Cu2In2S3Te (space group C2); hybrid DFT (HSE06); computed largest gap near E_F: 1.177 eV; computed energy of the lowest unoccupied state relative to the highest occupied state: 1.177 eV
LiH2OCl (space group Pmma, #51), point defect F_O, on 1 of 8 sublattice sites; DFT (PBEsol); computed largest gap near E_F: 4.907 eV; computed energy of the lowest unoccupied state relative to the highest occupied state: 0.000 eV
Rb2KAu3Bi2 (space group R-3m, #166), point defect Se_Bi, on 1 of 8 sublattice sites; DFT (LDA); computed largest gap near E_F: 0.597 eV; computed energy of the lowest unoccupied state relative to the highest occupied state: 0.000 eV
Sr2LaInTe4 (space group P2/m, #10), point defect V_Te^{0} (next to 1 In, 2 La and 3 Sr), cell size N_atoms = 32; hybrid DFT (HSE06) (remark: doubtful: the moment doesn't fit the electron count, so bands are partly filled on this k-mesh); computed largest gap near E_F: 0.444 eV; computed energy of the lowest unoccupied state relative to the highest occupied state: 0.000 eV; net spin magnetic moment per cell: 1 μB; max. atomic spin moment m_s: 0.136 μB
BaZrO3 (space group R-3c, #167); hybrid DFT (HSE06); computed largest gap near E_F: 4.724 eV; computed energy of the lowest unoccupied state relative to the highest occupied state: 4.724 eV; vs experimental value: BaZrO3 (cubic perovskite, Pm-3m): band gap = 5.3 eV
SrSnO3 (space group P21/m); hybrid DFT (HSE06); computed largest gap near E_F: 3.933 eV; computed energy of the lowest unoccupied state relative to the highest occupied state: 3.933 eV; vs experimental value: SrSnO3 (perovskite, Pnma): optical gap = 4.06 eV
CdSiAsP (space group I212121, #24), point defect As_P^{0}, cell size N_atoms = 32; SOGGA; computed largest gap near E_F: 1.045 eV; computed energy of the lowest unoccupied state relative to the highest occupied state: 1.045 eV
MgMoN2 (space group P63/mmc, #194); HSE12s; computed largest gap near E_F: 1.143 eV; computed energy of the lowest unoccupied state relative to the highest occupied state: 1.143 eV
NaSc2BiO6 (space group R3), neutral Bi vacancy, 40-atom cell; DFT (r2SCAN); computed largest gap near E_F: 0.878 eV; computed energy of the lowest unoccupied state relative to the highest occupied state: 0.773 eV
PbAl2ZrO6 (space group R3, #146); hybrid DFT (HSE06); computed largest gap near E_F: 4.326 eV; computed energy of the lowest unoccupied state relative to the highest occupied state: 4.326 eV
chalcopyrite CuBS2, point defect Se_Cu, on 1 of 8 sublattice sites; SOGGA11; computed largest gap near E_F: 0.951 eV; computed energy of the lowest unoccupied state relative to the highest occupied state: 0.000 eV; vs experimental value: CuBS2 (I-42d): optical gap = 3.61 eV (at an unstated temperature, by diffuse reflectance, on a powder)
cubic AlP, point defect W_Al, on 1 of 27 sublattice sites; DFT (r2SCAN) (remark: doubtful: the moment doesn't fit the electron count, so bands are partly filled on this k-mesh); computed largest gap near E_F: 0.740 eV; computed energy of the lowest unoccupied state relative to the highest occupied state: 0.000 eV; vs experimental value: undoped AlP (F-43m): band gap = 2.45 eV (300 K, indirect absorption edge)
AgBiF4 (space group I41md, #109), point defect Sn_Bi, on 1 of 4 sublattice sites; SCAN+rVV10 (remark: doubtful); computed largest gap near E_F: 0.930 eV
Sr2MnZnO2S2 (space group Cm, #8); PBE0-1/3; computed largest gap near E_F: 4.663 eV; computed energy of the lowest unoccupied state relative to the highest occupied state: 4.663 eV; max. atomic spin moment m_s: 4.441 μB
BaLa2O4 (space group Fd-3m), Rb substituting for Ba, 1 in 4; r²SCAN+rVV10 (remark: doubtful: the moment doesn't fit the electron count, so bands are partly filled on this k-mesh); computed largest gap near E_F: 3.922 eV; computed energy of the lowest unoccupied state relative to the highest occupied state: 0.000 eV
zinc-blende BP (space group F-43m, #216), point defect Cl_P, on 1 of 27 sublattice sites; DD-r²SCANH; computed largest gap near E_F: 0.840 eV; vs experimental value: undoped BP (zincblende, F-43m): band gap = 2.1 eV (300 K)
ordered Ga0.5Al0.5Se, point defect Bi_Se (next to 3 Ga) in a sheet, 5.56% Bi doping; DFT (PBEsol); computed largest gap near E_F: 1.316 eV; computed energy of the lowest unoccupied state relative to the highest occupied state: 0.000 eV
orthorhombic LaInO3 (space group Pnma), P substituting for O (4-fold site), 1 in 24; HISS; computed largest gap near E_F: 2.281 eV; computed energy of the lowest unoccupied state relative to the highest occupied state: 2.281 eV; net spin magnetic moment per cell: 1 μB; max. atomic spin moment m_s: 0.501 μB
BaBi2F12 (space group P-1, #2), point defect V_F^{0} (site 3 of 6), cell size N_atoms = 30; rVV10; computed largest gap near E_F: 3.667 eV; computed energy of the lowest unoccupied state relative to the highest occupied state: 0.348 eV
InGaAlSb3 (space group Pm, #6), point defect V_In^{0} (site 2 of 2), cell size N_atoms = 48; hybrid DFT (HSE06); computed largest gap near E_F: 0.541 eV; computed energy of the lowest unoccupied state relative to the highest occupied state: 0.000 eV
MgCd2Zn3Se6 (space group Cm, #8), point defect Cl_Se (next to 3 Cd and 1 Zn), 16.7% Cl doping; hybrid DFT (HSE06); computed largest gap near E_F: 1.330 eV; computed energy of the lowest unoccupied state relative to the highest occupied state: 0.000 eV
GaAl5As6 (space group P-4m2, #115), point defect Ge_Ga, on 1 of 4 sublattice sites; RS-DDH; computed largest gap near E_F: 1.068 eV; computed energy of the lowest unoccupied state relative to the highest occupied state: 0.000 eV
TeSe3O (space group P1, #1); hybrid DFT (HSE06); computed largest gap near E_F: 1.889 eV; computed energy of the lowest unoccupied state relative to the highest occupied state: 1.889 eV
CsSiTe3 (space group Cc, #9); DD-r²SCANH; computed largest gap near E_F: 2.351 eV; computed energy of the lowest unoccupied state relative to the highest occupied state: 2.351 eV
Al2AsSb (space group I-42d), Ga substituting for Al, 1 in 20; HISS; computed largest gap near E_F: 2.094 eV; computed energy of the lowest unoccupied state relative to the highest occupied state: 2.094 eV
A-La2O3, point defect H_O (4-fold site), on 1 of 27 sublattice sites; LC-ωPBE; computed largest gap near E_F: 6.027 eV; max. atomic spin moment m_s: 0.067 μB; vs experimental value: undoped La2O3 (P-3m1): band gap = 6.0 eV (approximate)
beta-MgMoO4 (space group C2/m, #12), point defect Ge_O (site 2 of 5), on 1 of 32 sublattice sites; DFT (r2SCAN); computed largest gap near E_F: 1.268 eV; computed energy of the lowest unoccupied state relative to the highest occupied state: 0.662 eV; vs experimental value: MgMoO4 (C2/m): optical gap = 4.97 eV (the energy at which the edge's Urbach tails converge, from 100 to 500 K, by optical absorption, on a single crystal)
Cs2TaSI5 (space group I4mm, #107); DD-RSH-CAM; computed largest gap near E_F: 2.580 eV; computed energy of the lowest unoccupied state relative to the highest occupied state: 2.580 eV
chalcopyrite-type CuPN2; v2-sregTM; computed largest gap near E_F: 1.903 eV; computed energy of the lowest unoccupied state relative to the highest occupied state: 1.903 eV
K4ThO4 (space group C2/m, #12), point defect O_i^{0}, cell size N_atoms = 27; DD-RSH-CAM (remark: doubtful); computed largest gap near E_F: 2.641 eV
CsKAgSb (space group P21/m, #11); DFT (LDA); computed largest gap near E_F: 1.049 eV; computed energy of the lowest unoccupied state relative to the highest occupied state: 1.049 eV
GeI2 (space group P63mc), Au substituting for Ge, 1 in 8; rVV10; computed largest gap near E_F: 1.393 eV; computed energy of the lowest unoccupied state relative to the highest occupied state: 0.110 eV; vs experimental value: undoped GeI2 (P-3m1): band gap = 2.59 eV (optical measurement)